| Crystal | Space group | experiment | Theory | Result |
|---|---|---|---|---|
| GeH2F2 | Fmm2 | - | rev-vdW-DF2 | enthalpy of formation -1.21 eV per atom |
| Re3SbS3 | R-3 | - | HSE06 hybrid DFT | calculated smallest direct band-gap energy E_g,dir 1.25 eV |
| Mg2RuH4 | Cmcm | volume 10.00 Å³/atom (diffraction) | r2SCAN meta-GGA | volume 10.0 Å³/atom |
| LiNbO3 | Ima2 | LiNbO3 (R3c): density 4.7 g/cm³ (single crystal, Li-deficient) | r2SCAN meta-GGA | crystal density 2.83 g/cm^3; E_compound − E_competing phases 133 meV/atom; E_coh 5.97 eV per atom |
| KLaTe2 | R-3m | - | DFT (PBE) | crystal density 4.53 g/cm^3; E_coh 3.98 eV per atom |
| YRhSn | Pnma | - | r2SCAN meta-GGA | calculated band-gap energy 0.00 eV |
| NaAgTe | P4/nmm | - | HSEsol | enthalpy of formation -0.66 eV per atom |
| CrMoCl4F2 | P4/m | - | PBE+U | largest local moment 2.59 Bohr magnetons; magnetization 0.00 T; energy of the lowest non-ferromagnetic order relative to the ferromagnetic state -28 meV per magnetic atom |
| Hg3ZnSe4 | I-42m | - | r²SCAN+rVV10 | magnetization M 0.00 μ_B/atom |
| NiFeO(PO4) | Pnma | - | r2SCAN meta-GGA | largest local moment 3.76 Bohr magnetons; magnetization 0.00 T; energy of the lowest non-ferromagnetic order relative to the ferromagnetic state -104 meV per magnetic atom |
| Ruddlesden-Popper Sr2TiO4 | I4/mmm | - | PET-OMat, on slabs that it relaxed and DFT didn't | ⟨γ⟩_Wulff (MLIP-only slab relaxation) 0.74 J/m^2; A_hkl/A_total of the dominant {hkl} form in the Wulff construction (MLIP-only slab relaxation) 44 %; Wulff shape flatness (slabs relaxed with an MLIP only) 1.17; Wulff shape elongation (slabs relaxed with an MLIP only) 1; Wulff shape sphericity from slabs relaxed only with a machine-learned potential 0.86 |
| CsGaSe2 | I-42d | - | DFT (PBE) | enthalpy of formation -0.93 eV per atom |
| Sr2SiB2O7 | P-42_1m | - | HSE06 hybrid DFT | enthalpy of formation -2.88 eV per atom |
| LaMgBeH7 | Cm | - | r²SCANh | magnetization M 0.00 μ_B/atom |
| Li2MgGe | P6_3mc | - | HSE06 hybrid DFT | enthalpy of formation -0.39 eV per atom |
| Rb2MgSiSe4 | I-42m | - | r²SCAN+rVV10 | volume 28.0 Å³/atom |